First-principles data

Formula	Space group	Case	experimental value	Method	Cell volume per atom [A^3/atom]
D022 TaAl3	I4/mmm	-	volume 15.75 Å³/atom (293 K, diffraction)	DFT-LDA	15.3
rutile HfO2	P42/mnm	-	HfO2 (P21/c): volume 11.53 Å³/atom (diffraction)	PET-OMAD-S (machine-learned potential)	12.4
trigonal Al2 Hf3 Mo1 N2	P3m1	-	-	r²SCAN	15.0
rhombohedral Al2 Ti3 W3	R32	-	-	r²SCAN	15.8
hexagonal close-packed Lu	-	-	volume 29.50 Å³/atom (diffraction)	MACE-MPA-0 (machine-learned potential)	29.1
HfMoSi	P3m1	-	-	r²SCAN	17.7
hexagonal N3 Nb2 Ti1	P-6m2	-	-	GGA-PBEsol	10.3
A15 Mo3Al	Pm-3n	pressure: 12 GPa	-	EAM (force field)	15.6
CuAu-ordered InGaSb2	P-4m2	-	-	rev-vdW-DF2	33.3
CrB-type NiB	-	(100) biaxial strain, ε = -2.4%	unstrained NiB (Cmcm): volume 8.02 Å³/atom (diffraction)	r²SCAN	7.7
cubic CdSe	F-43m	(001) biaxial strain, ε = +2.4%	unstrained CdSe (P63mc): volume 28.05 Å³/atom (diffraction)	PET-MAD-S 1.6 (machine-learned potential)	29.2
Sr2ZnN2	I4/mmm	-	volume 19.24 Å³/atom (diffraction)	rev-vdW-DF2	19.2
cubic Cu3 Ir1	Pm-3m	-	-	PW91	12.6
rhombohedral S2 Tl1 Y1	R-3m	-	-	GGA-PBEsol	25.0
trigonal C1 Nb1 Ti1	P3m1	-	-	GGA-PBE	13.7
AlB2-type VB2	P6/mmm	-	volume 7.82 Å³/atom (diffraction)	r²SCAN	7.8